Calculated properties

Crystal  Space group  Case  Functional  Remark  Result  expt.
ScPdAuSn  F4̄3m  -  HSE12s+SOC  -  V/N 18.3 A^3/atom  -
4H-zinc sulfide  -  +1.2% biaxial strain in the (0001) plane  PET-OMat-S (machine-learned potential)  -  V/N 20.6 A^3/atom  unstrained ZnS (4-layer polytype, P63mc): volume = 19.81 Å³/atom (diffraction)
H2AsPZrO6  P3  -  SevenNet-0+D3(BJ) (machine-learned potential)  -  formation energy per atom -1.83 eV atom⁻¹  -
Mg4AlSn  P4/mmm  -  LDA  -  formation energy per atom -0.02 eV atom⁻¹  -
Li₂InAlS₂Se₂  P1  -  HISS  -  V/N 22.6 A^3/atom  -
KYS₂  P3̄m1  -  revPBE0  -  calculated minimum direct band gap 4.918 eV; median ħω of optical transitions 8.254 eV  -
K₃RbBr₄  Cmmm  -  LDA  -  calculated minimum direct band gap 3.969 eV  -
Ba₃Sr₄O₇  Immm  -3.6% uniaxial strain along [001], other dimensions held  r²SCAN+SOC  -  calculated band gap 2.71 eV  -
Nb2TiMo  F-43m  on the lattice of Nb2WMo  PBEsol  -  average DOS within approximately ±0.2 eV of the Fermi level 1.452 states/eV per atom; mean carrier speed at the Fermi energy 4.555 10⁵ m/s  -
Pb₃CdSe₂Te₂  R3m  -  r2SCAN  -  density 6.074 g/cc; average nearest-neighbour interatomic distance 2.893 Å; a-axis lattice constant 4.382 Å; c 56.57 Å; mean Pb-site bond distance (CN = 4) 3.104 Å  -
MgZn2Se3  Pmn21  -  HLE17  -  orientationally averaged effective hole mass (harmonic average) 0.469 mₑ  -
Sc3CoAl3SiGe  P-6  -  PBEsol  -  average DOS within approximately ±0.4 eV of the Fermi level 0.358 states/eV per atom; Hill shear modulus 87.03 GPa; E_Hill 207.5 GPa; highest Gamma-point phonon wavenumber of the calculated cell 387.9 cm-1; enthalpy of mixing ΔH_mix from the P6̄2m end members Sc₃CoAl₃Ge₂ and Sc₃CoAl₃Si₂ -0.010 meV per atom; Poisson's ratio (Hill) 0.192  -
C40 vanadium disilicide  -  -  LDA  -  average DOS within approximately ±0.4 eV of the Fermi level 0.471 states/eV per atom  -
Ga₅P₄Sb  Cm  -  vdW-DF2  doubtful  orientationally averaged effective hole mass (harmonic average) 0.164 mₑ  -
SrAuCuSi₂  I4̄m2  +1.6% uniaxial strain along [001]  optB88-vdW  -  average DOS within approximately ±0.2 eV of the Fermi level 0.314 states/eV per atom; elastic strain energy 1.555 meV per atom; uniaxial normal stress (compression negative) 1.736 GPa  -
Pd₃Cu₂Ge  Cmmm  -3% uniaxial strain along [010], other dimensions held  r2SCAN  -  calculated band gap 0.00 eV  -
Nb₂Pd  P4/nmm  -  PBEsol  -  V/N 16.6 A^3/atom  -
MnWV₄  F4̄3m  -  HSE06  -  formation energy per atom 0.12 eV atom⁻¹  -
Hf2TiSe3Te3  P3m1  at 0.5 GPa  PBEsol+DMFT  -  maximum PM-phase persistent d-shell moment 0.114 Bohr magnetons; maximum instantaneous local moment of a d shell 1.529 Bohr magnetons; m*/m_band 1.091  -
Ga₄BAs₅  I4̄m2  +2% uniaxial strain along [100]  r2SCAN  -  calculated minimum direct band gap 0.638 eV  -
Pb₃HgTe₄  Cmmm  -  PBEsol  -  Hill shear modulus 15.69 GPa; E_Hill 42.30 GPa; Poisson's ratio (Hill) 0.348; polycrystalline longitudinal elastic wave velocity vl 2.782 km/s; polycrystalline shear wave velocity 1.343 km/s; Debye temperature from elastic constants 141.8 K  -
stibnite antimony trisulfide  Pnma  +2% uniaxial strain along [001]  PBEsol+D3(BJ)  -  calculated minimum direct band gap 1.317 eV  unstrained Sb2S3 (Pnma): smallest direct gap = 1.72 eV (single crystal, optical absorption)
Ga₄PAsSb₂  Amm2  -  SevenNet-0 (machine-learned potential)  -  Hill shear modulus 18.32 GPa; E_Hill 48.73 GPa; Poisson's ratio (Hill) 0.330; theoretical Vickers hardness (Hv, empirical model) 2.766 GPa; polycrystalline longitudinal elastic wave velocity vl 3.779 km/s; polycrystalline shear wave velocity 1.903 km/s  -
BiSb₅WO₁₂  P1  -  PBEsol  -  formation energy per atom -1.50 eV atom⁻¹  -